Computed values

At the PET-OMat-S (machine-learned potential) level, tetragonal TiTaRu2Al4 (space group P4mm) shows a C44 of 50.87 GPa, a VRH Poisson's ratio of 0.295, a polycrystalline longitudinal sound velocity of 5.255 km s⁻¹, a transverse elastic wave velocity in the polycrystal of 2.831 km s⁻¹ and a ΘD (elastic) of 374.1 K.

At the MACE-MPA-0 (machine-learned potential) level, orthorhombic silver gallium selenide (space group Fdd2) shows an average volume per atom of 25.8 Å³ per atom. Experimentally, AgGaSe2 (I-42d) has a volume of 24.42 Å³/atom (diffraction).

According to HSE06+D3(BJ), 2H-tantalum diselenide (uniaxially strained by -2.4% along [1-100]) has an average DOS within approximately ±0.2 eV of the Fermi level of 0.604 states/eV per atom, a strain-induced change in total energy of 5.654 meV per atom and a uniaxial stress σ (positive in tension) of -3.764 GPa.

At the r2SCAN level, hexagonal ScCo2C (space group P6222) (under an applied pressure of 2.5 GPa) shows an average DOS within approximately ±0.4 eV of the Fermi level of 0.809 states/eV per atom.

According to r2SCAN0, monoclinic GaNF (space group C2/m) has a calculated lowest direct band-gap energy E_dir of 5.062 eV.

According to SevenNet-0 (machine-learned potential), cubic Ag7Cu (space group Fm-3m) has a min. optical phonon freq. at Γ (imag. as negative) of 45.60 cm-1.

At the r2SCAN level, trigonal Pd2AuCuSn4 (space group P-3m1) (fixed Co2AuCuSn4 cell) shows a ⟨dNN⟩ of 2.594 angstrom and an average nearest-neighbor distance at the 8-coordinate Pd site of 2.650 angstrom.

At the r2SCAN+D3(BJ) level, orthorhombic C3H3IO2 (space group Cmce) shows a cell length a of 6.261 angstrom, a b of 5.598 angstrom, a lattice parameter c of 27.40 angstrom, a density ρ of 2.739 g/cc, a ⟨dNN⟩ of 1.211 angstrom and a minimum distance from H to its nearest neighbors of 1.009 angstrom. When C3H3IO2 (Cmce) is measured, a = 6.484, b = 5.637, c = 27.519 Å (213 K, diffraction, on the paper's own axes).